DFT results

According to PBEsol, PbTiO3 (Pm-3m) (on the lattice of PbHfO3) has a lowest optical phonon at the zone centre (negative if imaginary) of -325.9 cm⁻¹, a mean electronic relative permittivity of 9.039, a long-wavelength refractive index (mean over directions) of 3.006 and a birefringence (extraordinary less ordinary index) of 0.000. In the lab, unstrained PbTiO3 (P4mm) shows an electronic permittivity of 6.25. In the lab, unstrained PbTiO3 (tetragonal, P4mm) shows a refractive index of 2.75 (at 589 nm).
At the PBE level, Cs2VPbCl6 (No. 225) shows a magnetic moment of 0.30 μB/atom.
According to PBE, Zr5CuPb3 (No. 193) (under 0.5 GPa pressure) has a lattice constant a of 8.771 Å, a lattice constant c of 5.945 Å, a density of 9.570 g/cm³, a mean distance to the nearest neighbour of 2.862 Å, a shortest distance from Cu to its first shell of neighbours of 2.710 Å and a longest distance from Cu to its first shell of neighbours of 2.972 Å.
According to r²SCAN, RuCoNi2 (No. 216) (remark: doubtful: it includes the strain energy of another functional's geometry) has a formation energy of 0.15 eV/atom.
At the PET-OMat-S (machine-learned potential) level, Ba4As3 (No. 220) (-4.5% strain applied along the [001] axis) shows an energy relative to the unstrained cell of 12.53 meV/atom and a uniaxial stress, positive in tension of -2.550 GPa.
At the PBE level, layered cesium antimony iodide (+1.6% equibiaxial strain in (0001)) shows a calculated smallest direct gap of 1.554 eV.
At the PBE level, ordered Mo0.5W0.5N (No. 123) shows a density of 12.44 g/cm³, a mean distance to the nearest neighbour of 2.166 Å, a lattice constant a of 3.080 Å, a lattice constant c of 4.332 Å and a mean distance from the Mo site to its 6 nearest neighbours of 2.174 Å.
At the PBEsol level, B2 RuTi shows an elastic constant C44 of 93.74 GPa, a Poisson's ratio (Hill average) of 0.287, a longitudinal speed of sound in a polycrystal of 6.675 km/s, a transverse speed of sound in a polycrystal of 3.647 km/s and an elastic Debye temperature of 500.8 K.
According to PET-OMat-S (machine-learned potential), PtPdSi2 (No. 11) (+2.4% strain applied along the [001] axis) has a volume of 15.3 Å³/atom.
According to HSE06, magnesium germanium nitride (No. 156) has a calculated smallest direct gap of 1.448 eV. In experiments on MgGeN2 (Pna21), the band gap is 4.28 eV (film, optical transmittance).
At the PBEsol level, MgZn2O3 (No. 156) (+0.75% equibiaxial strain in (10-10)) shows a volume of 11.9 Å³/atom.
At the PBEsol level, In2AlN3 (Cmc21) (-2% uniaxial strain along [010]) shows an energy relative to the unstrained cell of 3.485 meV/atom and a uniaxial stress, positive in tension of -3.849 GPa.
According to r²SCAN, ordered HgSe0.25Te0.75 (No. 156) has a volume of 34.1 Å³/atom.
At the PBEsol level, CaIrO3-type Ga2O3 (Cmcm) (remark: without LO-TO splitting) shows a highest zone-center phonon of 630 cm-1. As measured, Ga2O3 (β, C2/m) has a highest zone-centre phonon of 763 cm⁻¹ (298 K, Ag(10), highest Raman-active mode).
According to PBEsol, ordered Sn0.25Si0.75 (No. 156) (remark: without LO-TO splitting) has a highest zone-center phonon of 457 cm-1.
According to PET-OMat-S+D3(BJ) (machine-learned potential), ordered InTe0.5Se0.5 (No. 160) has a volume of 32.1 Å³/atom.
At the SevenNet-l3i5 (machine-learned potential) level, Mg3PdCo8 (No. 115) shows a formation energy of -0.04 eV/atom.
At the mBJ level, CdZn4S5 (P3m1) shows a calculated smallest direct gap of 2.811 eV. As measured, CdZn4S5 (alloy, F-43m) has a band gap of 3.25 eV (film, 190 nm, optical absorption).
According to PBEsol, Rb5AgTe3 (No. 189) has a density of 3.579 g/cm³, a mean distance to the nearest neighbour of 3.206 Å, a lattice constant a of 9.688 Å, a lattice constant c of 5.240 Å and a mean distance from the Rb site to its first shell of neighbours of 3.635 Å.
According to r²SCAN, RuAl5 (Amm2) has a density of states within about 0.2 eV of the Fermi level of 0.357 states/eV per atom.
According to PBE, Sc5Ni4Si2P4 (Immm) has a volume of 14.8 Å³/atom.
According to LDA, Cs2Ni3P2I2 (No. 42) has a hole mass (harmonic mean over directions) of 3.147 m_e.
At the LDA level, CaMoSe2Cl (No. 119) (lattice parameters set to CaMoS2Cl values) shows a density of states within about 0.2 eV of the Fermi level of 0.517 states/eV per atom.
At the vdW-DF level, InGaPAs (R3m) shows a volume of 26.8 Å³/atom.